Simulation summary

Calculations on SrBaOsO$_{4}$ (I4mm) with PBEsol yield a density of states within about 0.2 eV of the Fermi level of 0.417 states/eV per atom.

Calculations on CaMgTi$_{2}$O$_{6}$ (I$\bar{4}$2m) with PBEsol yield a formation energy of -3.1 eV/atom.

With PBE+D3(BJ), we obtain for HfPtS$_{2}$Se$_{2}$ (P2/m) a volume of 21 Å³/atom.

With PBEsol, we obtain for delta-HAlO$_{2}$ (Pmn2$_{1}$) (remark: without LO-TO splitting) a highest zone-center phonon frequency of 2200 cm-1. In the lab, HAlO2 (boehmite, orthorhombic, Cmc21) shows a highest zone-centre phonon of 3290 cm⁻¹ (powder, 300 K, FTIR).

With MS2, we obtain for Pb$_{2}$GeSe$_{3}$ (P$\bar{3}$m1) (P$\bar{3}$m1 atomic arrangement with 17% mixed pairs) (remark: doubtful: it includes the strain energy of another functional's geometry) an energy relative to the P-3m1 order with 33% unlike pairs of 1.439 meV/atom.

Calculations on CsCl-type LiAu with r2SCAN yield a density of states within about 0.2 eV of the Fermi level of 0.222 states/eV per atom and a mean Fermi velocity of 11.78 10⁵ m/s.

Calculations on ordered Zr$_{0.75}$Hf$_{0.25}$O$_{2}$ (P4/mmm) with HSE06@PBE yield a theoretical band gap of 5.4 eV.

With PBEsol, we obtain for a sheet of SrHfTe6 (remark: doubtful) a work function of 5.1 eV.

Calculations on wurtzite CuCl (P6$_{3}$mc) with PBE yield a lattice constant a of 3.830 Å, a lattice constant c of 6.340 Å, a density of 4.081 g/cm³, a mean distance to the nearest neighbour of 2.341 Å and a shortest distance from Cu to another atom of 2.341 Å. In the lab, CuCl (P63mc) shows a = 3.91, c = 6.42 Å (wurtzite, 298 K). In the lab, CuCl (nantokite, F-43m) shows a density of 4.14 g/cm³ (measured specific gravity).

With LDA, we obtain for ordered Hg$_{0.5}$Zn$_{0.5}$S$_{0.5}$Se$_{0.5}$ (R3m) (+1% isotropic strain within the (0001) plane) an energy relative to the unstrained cell of 1.418 meV/atom and a mean in-plane stress, positive in tension of 0.974 GPa.

Calculations on CdZn2Sb2 (P-3m1) with PBE yield a resistivity times mean free path, ρλ (along c) of 27.01 10⁻¹⁶ Ω m².

Calculations on Fe$_{3}$Ni$_{3}$Se$_{8}$ (C2/m) (-3% isotropic strain within the (001) plane) with LDA (remark: doubtful) yield an energy relative to the unstrained cell of 19.75 meV/atom.